Formula & Space group & System & lab value & Method & Remark & Result \\
\hline
orthorhombic Hf$_{3}$ZrMn$_{2}$GaSb$_{2}$ & Amm2 & - & - & HISS & not the ground state; doubtful: it relaxed to a cell whose proportions differ from the given one's by over 8% & theoretical band gap 0.00 eV \\
orthorhombic Sc$_{3}$CAs (100) & Cmcm & 3.5-Å-thick slab & - & r2SCAN & - & work function 2.98 eV \\
ZrRu2Sn & P4/mmm & neutral Sn vacancy, 32-atom cell, from the pure elements & - & PET-OMat-S (machine-learned potential) & - & formation energy 3.31 eV \\
monoclinic Zr$_{4}$Ta$_{2}$Si$_{4}$C & C2/m & - & - & PBEsol & - & density of states within about 0.4 eV of the Fermi level 0.459 states/eV per atom; shear modulus (Hill average) 47.46 GPa; Young's modulus (Hill average) 124.3 GPa; highest zone-centre vibration of the computed cell 600.5 cm⁻¹; energy of mixing from Zr4Ta2C5 and Zr4Ta2Si5 in the C2/m structure 41.78 meV/atom; Poisson's ratio (Hill average) 0.309 \\
orthorhombic samarium oxide fluoride (001) & Pnma & 6.8-Å-thick slab & - & r2SCAN & doubtful: the cell isn't fully relaxed & magnetic moment 1.67 μB/atom \\
tetragonal LaPdGaN & P4/nmm & - & - & r2SCAN & - & lattice constant a 3.931 Å; lattice constant c 9.101 Å \\
tetragonal Rh$_{3}$Ni & I4/mmm & neutral Rh monovacancy (site 1 of 2), periodic cell with 32 atoms & - & PBEsol+DMFT & - & largest lasting moment of a d shell in the paramagnet 0.359 μB; largest instantaneous moment of a d shell 1.309 μB \\
HfTi3Si4 & Pmc21 & (010) surface, 10.1 Å film & - & r2SCAN & - & surface energy 2.54 J/m2 \\
tetragonal Fe$_{4}$Pt$_{5}$Ni (110) & P4/mmm & 7.6-Å-thick slab & - & HISS & doubtful: the cells may be in different spin or electronic states, so their differences needn't come from the stated change & magnetic moment 1.64 μB/atom \\
orthorhombic Cd$_{2}$ZnSe$_{3}$ (110) & Cmc2$_{1}$ & 4.1-Å-thick slab & bulk Cd2ZnSe3 (alloy, P63mc): band gap 1.99 eV (295 K, photoluminescence) & PBEsol & - & theoretical smallest direct gap 2.376 eV \\
cubic Ta$_{4}$Co$_{7}$IrAl$_{4}$ & Fd-3m & dopants far apart & - & HSEsol & - & density of states within about 0.4 eV of the Fermi level 0.130 states/eV per atom; spin polarisation near the Fermi level 94.45 %; net spin moment of the cell 16 μB; largest spin moment on one atom 1.484 μB \\
TiTcPtAl & F-43m & - & - & LDA & - & bulk modulus 238 GPa \\
Mg8Ga & I4/mmm & Cd substituting for Ga, 1 in 8 & - & PBEsol & - & substitution energy 0.05 eV \\
orthorhombic K$_{2}$LiAlP$_{2}$ & Ibam & - & - & r2SCAN-L & - & hole mass (harmonic mean over directions) 1.889 m_e \\
LiNbO3-type zinc tin trioxide & - & - & band gap 3.4 eV & r2SCAN+rVV10 & - & theoretical widest gap near the Fermi level 2.029 eV; theoretical gap between filled and empty levels 2.029 eV \\
monoclinic ZnAl$_{3}$ & C2/m & - & - & PET-OMat-S (machine-learned potential) & - & lowest optical phonon at the zone centre (negative if imaginary) 79.22 cm⁻¹ \\
palladium (311) & - & 10.5-Å-thick slab & bulk Pd (Fm-3m): band gap 0 eV (a metal, no gap) & r2SCAN & - & theoretical band gap 0.00 eV \\
rhombohedral Sr$_{2}$MgV$_{2}$O$_{8}$ & R-3m & - & - & HSE06 & - & formation energy -2.75 eV/atom \\
Sn4Cd3HgS8 & P-3m1 & - & - & r2SCAN & - & density 5.105 g/cm³; mean distance to the nearest neighbour 2.846 Å; lattice constant a 7.291 Å; lattice constant c 8.967 Å; mean distance from Hg to its 12 nearest neighbours 3.652 Å; mean distance from Cd to its 12 nearest neighbours 3.652 Å \\
hexagonal thallium monobromide (11-20) & P6$_{3}$/mmc & 11.2-Å-thick slab & - & PBEsol & - & surface energy 0.15 J/m2 \\
tetragonal zinc tantalate & P4$_{2}$/mnm & - & ZnTa2O6 (Pbcn): band gap 4.36 eV & GW (G0W0 from r2SCAN) & - & theoretical smallest direct gap 4.423 eV \\
orthorhombic EuMgAl$_{3}$ & F222 & - & - & PBEsol & - & magnetic moment 1.40 μB/atom \\
orthorhombic Ga$_{3}$PAs$_{2}$ & C222 & substitutional Sn on the Ga site (next to 2 As and 2 P), 8.33% Sn doping & - & r2SCAN & - & lattice constant a 5.667 Å; lattice constant b 16.87 Å; lattice constant c 5.671 Å; mean distance from the doped site to its 4 nearest neighbours 2.589 Å; change in volume per atom 3.252 % \\
Ba2CuO3 & Immm & Pd substituting for Cu, 1 in 5 & - & PBEsol & - & density of states within about 0.4 eV of the Fermi level 0.121 states/eV per atom \\